barium disulfide (BaS₂) in C2/c, monoclinic, +2.25% shear, axes [100] and [010]; r2SCAN meta-GGA (remark: doubtful); electron effective mass 0.45 electron masses
tetragonal PbTiO3 in P4mm, +2% biaxial strain in the (001) plane; DFT (PBEsol) (remark: doubtful); lattice constant c 4.023 Å; density 8.008 g/cm³; longest distance from Pb to its first shell of neighbours 2.821 Å; strain normal to the (001) plane -3.980 %; vs measured: unstrained PbTiO3 (P4mm): density = 7.9 g/cm³ (single crystal); unstrained PbTiO3 (tetragonal perovskite, P4mm): a = 3.902, c = 4.143 Å
lanthanum scandate (LaScO₃) in P3m1, trigonal, pressurized to 4.5 GPa; HSE06 hybrid DFT; calculated band gap 5.16 eV; vs measured: LaScO3 (Pnma) at ambient pressure: band gap = 6.0 eV (onset of optical conductivity)
lithium niobate (LiNbO₃) in Pna2₁, orthorhombic, ε_biax = -1.2% in the (001) plane; DFT (PBEsol); lattice constant a 5.316 Å; lattice constant b 5.077 Å; lattice constant c 7.656 Å; density 4.752 g/cm³; mean distance to the nearest neighbour 1.906 Å; shortest distance from Li to its first shell of neighbours 1.968 Å; vs measured: unstrained LiNbO3 (R3c): density = 4.63 g/cm³ (single crystal)
HfNbCN in R3m; DFT (PBE) (remark: doubtful: it includes the strain energy of another functional's geometry); formation energy -1.13 eV per atom
Au₃Ag₂Sn in C2/m, monoclinic; r2SCAN meta-GGA; lattice constant a 8.997 Å; lattice constant b 4.949 Å; lattice constant c 5.775 Å; density 13.84 g/cm³; mean distance to the nearest neighbour 2.864 Å; β of the conventional cell 120.3 °
MgCd3Zn2O6 in P3m1; DFT (PBE); elastic constant C33 168.2 GPa; elastic constant C44 20.65 GPa
simple cubic antimony; DFT (PBEsol) (remark: doubtful); density of states within about 0.2 eV of the Fermi level 0.498 states/eV per atom